Calculated properties

## trigonal CaGe2S3 [P-3m1]
OFR2 results
formation enthalpy: -0.86 eV per atom

## 1T-PdSe2 [P-3m1], +2.4% uniaxial strain along [0001]
r2SCAN results
cell volume per atom: 20.9 Å3/atom
observed: unstrained PdSe2 (Pbca): volume = 21.20 Å³/atom (diffraction)

## Na2InGaS4 [Amm2]
WC results
remark: doubtful
hole effective mass (harmonic mean over directions): 1.605 mₑ

## orthorhombic CoPtNiSi3 [Pmm2]
r2SCAN results
formation enthalpy: -0.31 eV per atom

## cubic MnHg3Se4 [P-43m], FM state
r2SCAN results
N(E) within ~0.4 eV of EF: 0.056 states/eV per atom
spin polarization ratio near the Fermi energy: 88.61 %
largest local magnetic moment (spin contribution): 4.372 μ_B

## trigonal TiCuB [P-3m1], (0001) in-plane biaxial strain of +3%, no out-of-plane cell relaxation
MS-PBEl results
remark: doubtful: the average over energy may be far from the value at the Fermi level itself, and can even change the other way
N(E) within ~0.2 eV of EF: 0.434 states/eV per atom

## LaCuGa3 [I4mm], +1% uniaxial strain along [110]
WC results
N(E) within ~0.2 eV of EF: 0.324 states/eV per atom
energy relative to the unstrained structure: 0.646 meV atom⁻¹
axial stress under uniaxial loading (tensile positive): 1.046 GPa

## UNBr [P4/nmm]
rVV10 results
cell volume per atom: 21.3 Å3/atom
observed: volume = 20.61 Å³/atom (diffraction)

## trigonal Ti3Ru4Ni2Al3 [P-3m1]
PBEsol results
remark: doubtful: the average over energy may be far from the value at the Fermi level itself, and can even change the other way
N(E) within ~0.4 eV of EF: 0.445 states/eV per atom

## rhombohedral InSnTe [R-3m]
rev-vdW-DF2 results
cell volume per atom: 36.8 Å3/atom

## cubic RhPt3 [Pm-3m], biaxially strained by -1.2% in the (001) plane
HISS results
cell volume per atom: 14.5 Å3/atom

## trigonal V2MnS4Se2 [P3m1]
rev-vdW-DF2 results
calculated band gap Eg: 0.00 eV

## rhombohedral BaZn2Si [R3m]
HISS results
cell volume per atom: 24.4 Å3/atom

## tetragonal Pt2Ni2Ru3Rh [I4mm]
PBEsol results
cell volume per atom: 13.1 Å3/atom

## monoclinic BaCaGeS4 [P2_1/m], uniaxial [100] strain of -2%
LAK results
calculated band gap Eg: 3.22 eV

## tetragonal HfZrTi2Cr2Ru2 [P-4m2]
PBEsol results
theoretical density: 9.139 g/cc
average nearest-neighbor distance: 2.703 Å
a: 4.420 Å
unit-cell parameter c: 6.246 Å
mean distance d_avg of the 8 nearest atoms from the Cr site: 2.706 Å